Simulation summary

As measured, unstrained HgS (red HgS, P3121) has a band gap of 2.1 eV. When cinnabar (HgS) [P3221] (+1.5% biaxial strain in the (11-20) plane) is calculated with HSE06+D3 (remark: doubtful: two programs disagree under rev-vdW-DF2), the calculated energy gap is 2.63 eV.
We ran DFT (LDA) on CuOCl [Pna2₁, No. 33] and found that its calculated energy gap is 0.00 eV.
We ran DFT-HSE06 on Sc₂PdAg [Fm-3m, No. 225] and found that its calculated energy gap is 0.00 eV.
In the lab, unstrained C (diamond, Fd-3m) shows a band gap of 5.45 eV. We ran rev-vdW-DF2 on rhombohedral graphite (C) [R-3m] (-1.5% uniaxial strain along [11-20]) and found that its calculated energy gap is 0.00 eV.
When Al3Sb2As [Cmcm] (+2.4% uniaxial strain along [001]) is calculated with DFT-r2SCAN, the calculated energy gap is 0.00 eV.
We ran DFT-HSE06 on GeSn₃S₇Te [P3m1, No. 156] (on the lattice of HfSn3S7Te) and found that its calculated energy gap is 0.00 eV.
In the lab, NbS2 (P63/mmc) shows a band gap of 0 eV (a metal, no gap). When 1T-NbS₂ [P-3m1, No. 164] is calculated with DFT-PBEsol, the calculated energy gap is 0.00 eV.
We ran DFT-HSE06 on In₃PSb₂ [Cm, No. 8] (on the lattice of In3AsSb2) and found that its calculated energy gap is 0.00 eV.
We ran PBEsol+U on Ba₂ReNiO₆ [Fm-3m, No. 225] and found that its calculated energy gap is 0.00 eV.
We ran DFT-r2SCAN on half-Heusler ZrIrAs [F-43m] and found that its calculated energy gap is 0.66 eV.
We ran HSE03 on Zr₈Ru₃Pd [P4/mmm, No. 123] and found that its calculated energy gap is 0.00 eV.
When L12 Fe₃Ge (+2% biaxial strain in the (001) plane) is calculated with TM, the calculated energy gap is 0.00 eV.
We ran DFT-PBEsol on IrPt₄Ag₃ [P3m1, No. 156] (+1% biaxial strain in the (0001) plane) and found that its calculated energy gap is 0.00 eV.
When dimorphite (As4S3) [Pnma] (at 1.5 GPa) is calculated with HSE06+D3, the calculated energy gap is 2.55 eV.
We ran HSEsol on Hg₃Zn₃Se₄Te₂ [P3m1, No. 156] (-3% uniaxial strain along [0001]) and found that its calculated energy gap is 0.51 eV.
We ran DFT (LDA) on Pd₂AgCu₂In [P-6m2, No. 187] and found that its calculated energy gap is 0.00 eV.
We ran TASK on AgInSTe [R3m, No. 160] and found that its calculated energy gap is 0.00 eV.
We ran DFT-PBEsol on Ba₃NiO₄ [R-3c, No. 167] (+1% biaxial strain in the (0001) plane, other dimensions held) and found that its calculated energy gap is 0.55 eV.
When Hf3GeO [Cmcm] (+2.4% uniaxial strain along [100], other dimensions held) is calculated with optB88-vdW, the calculated energy gap is 0.00 eV.
When C₄Te₆ [P2₁/c, No. 14] is calculated with HSE06+D3(BJ), the calculated energy gap is 0.84 eV.
When Nb₁₁Mo [Cmmm, No. 65] is calculated with DFT-HSE06, the calculated energy gap is 0.00 eV.
We ran MS1 on TiPd₂Ag₄ [C2/m, No. 12] (at 20 GPa) and found that its calculated energy gap is 0.00 eV.
We ran DFT-HSE06 on TbPtAs [F-43m, No. 216] and found that its calculated energy gap is 0.00 eV.
When Mg₂Y₃Al [P-3m1, No. 164] is calculated with DFT (LDA), the calculated energy gap is 0.00 eV.
When GaIn₂N₃ [Imm2, No. 44] is calculated with optB88-vdW, the calculated energy gap is 0.15 eV.
We ran DFT-PBEsol on PtPdGe₂ [Pmn2₁, No. 31] (+0.75% biaxial strain in the (001) plane) and found that its calculated energy gap is 0.00 eV.
We ran PBEsol+SOC on Hf₂ZrSnO₈ [P-42m, No. 111] and found that its calculated energy gap is 3.94 eV.
We ran DFT (LDA) on Ni₅Cu₃In₄ [P3m1, No. 156] (at 4 GPa) and found that its calculated energy gap is 0.00 eV.
We ran DFT-PBEsol on CeFeSi2 [Cmcm] and found that its calculated energy gap is 0.00 eV.
As measured, TaSe2 (R3m) at ambient pressure has a band gap of 0 eV (a metal, no gap). When 3R-TaSe₂ (at 2 GPa) is calculated with SCAN, the calculated energy gap is 0.00 eV.
When δ′-Ti2N [I41/amd] (+1.2% uniaxial strain along [001]) is calculated with DFT (LDA), the calculated energy gap is 0.00 eV.
When AlInB₈P₆Sb₄ [Pm, No. 6] (-2% uniaxial strain along [010]) is calculated with M06-SX, the calculated energy gap is 0.53 eV.